- wurtzite BeO in P63mc: SevenNet-0 (machine-learned potential) second-order elastic constant C44 125.2 GPa; vs experiment: C44 153 GPa (bromellite)
- Au: r²SCAN second-order elastic constant C44 26.11 GPa, Poisson's ratio (Voigt–Reuss–Hill average) 0.443, polycrystalline longitudinal sound velocity 3.114 km s⁻¹, polycrystalline shear wave velocity 0.993 km s⁻¹, θD from the mean sound velocity 129.6 K; vs experiment: C44 42 GPa (fcc), Poisson's ratio 0.42 (fcc, as drawn), longitudinal speed of sound 3.24 km/s (polycrystal, 295 K), transverse speed of sound 1.2 km/s (approximate), Debye temperature 170 K (fcc)
- ordered Mg0.5Hg0.25Zn0.25O in P4mm: SevenNet-l3i5 (machine-learned potential) second-order elastic constant C44 19.47 GPa
- ordered GaP0.5As0.5 in P3m1: GFN1-xTB (tight binding) second-order elastic constant C44 27.77 GPa, Poisson's ratio (Voigt–Reuss–Hill average) 0.275, empirical-model Hv 5.052 GPa, polycrystalline longitudinal sound velocity 4.953 km s⁻¹, polycrystalline shear wave velocity 2.759 km s⁻¹, θD from the mean sound velocity 320.8 K
- beta-Sc: AM05 second-order elastic constant C44 36.73 GPa, Poisson's ratio (Voigt–Reuss–Hill average) 0.394; vs experiment: Sc (P63/mmc): Poisson's ratio 0.279 (polycrystal, 295 K)
- InAl2As3 in P3m1, in the InAl2Sb3 lattice: MACE-MPA-0 (machine-learned potential) second-order elastic constant C44 19.61 GPa, Poisson's ratio (Voigt–Reuss–Hill average) 0.061, polycrystalline longitudinal sound velocity 3.605 km s⁻¹, polycrystalline shear wave velocity 2.465 km s⁻¹, θD from the mean sound velocity 252.3 K
- Ru in Fm-3m: r²SCAN second-order elastic constant C44 266.0 GPa, Poisson's ratio (Voigt–Reuss–Hill average) 0.250, polycrystalline longitudinal sound velocity 6.984 km s⁻¹, polycrystalline shear wave velocity 4.030 km s⁻¹, θD from the mean sound velocity 558.1 K; vs experiment: Ru (P63/mmc): longitudinal speed of sound 6.75 km/s (single crystal), Debye temperature 555 K (compiled low-temperature limit); Ru (hcp, P63/mmc): Poisson's ratio 0.25 (298 K, annealed), transverse speed of sound 3740 m/s, or 3.74 km/s
- Cd5HgS3Se3 in P3m1: GGA-PBEsol second-order elastic constant C44 13.79 GPa, Poisson's ratio (Voigt–Reuss–Hill average) 0.369, polycrystalline longitudinal sound velocity 3.681 km s⁻¹, polycrystalline shear wave velocity 1.679 km s⁻¹, θD from the mean sound velocity 189.0 K
- Ga2AlSbAs2 in P3m1: GGA-PBEsol second-order elastic constant C44 30.96 GPa, Poisson's ratio (Voigt–Reuss–Hill average) 0.268, polycrystalline longitudinal sound velocity 4.655 km s⁻¹
- CoAg2Al3 in P3m1: MACE-MPA-0 (machine-learned potential) second-order elastic constant C44 32.61 GPa, Poisson's ratio (Voigt–Reuss–Hill average) 0.336, polycrystalline longitudinal sound velocity 4.849 km s⁻¹, polycrystalline shear wave velocity 2.408 km s⁻¹, θD from the mean sound velocity 324.6 K
- Mg2TiGeO6 in R3: rigid-ion Morse (force field) second-order elastic constant C44 59.88 GPa
- Pt: LDA second-order elastic constant C44 90.28 GPa, Poisson's ratio (Voigt–Reuss–Hill average) 0.395, polycrystalline longitudinal sound velocity 4.285 km s⁻¹, polycrystalline shear wave velocity 1.783 km s⁻¹, θD from the mean sound velocity 245.0 K; vs experiment: C44 76.5 GPa (single crystal, 300 K), Poisson's ratio 0.38 (293 K), longitudinal speed of sound 3.96 km/s (polycrystal, 293 K), transverse speed of sound 1730 m/s, or 1.73 km/s (293 K), Debye temperature 225 K (average value)
- Pd in Fm-3m: WC second-order elastic constant C44 83.17 GPa; vs experiment: C44 71.7 GPa (single crystal)
- GaBP2 in P3m1: MACE-MPA-0 (machine-learned potential) second-order elastic constant C44 45.62 GPa, Poisson's ratio (Voigt–Reuss–Hill average) 0.288, empirical-model Hv 6.975 GPa, polycrystalline longitudinal sound velocity 6.420 km s⁻¹, polycrystalline shear wave velocity 3.504 km s⁻¹, θD from the mean sound velocity 464.4 K
- TaRu3 in Pm-3m: PW91 second-order elastic constant C44 173.7 GPa, Poisson's ratio (Voigt–Reuss–Hill average) 0.303, polycrystalline longitudinal sound velocity 5.841 km s⁻¹, polycrystalline shear wave velocity 3.106 km s⁻¹, θD from the mean sound velocity 419.9 K
- CsRbSn2Br6 in P4/mmm: PET-OMat-S (machine-learned potential) second-order elastic constant C44 4.06 GPa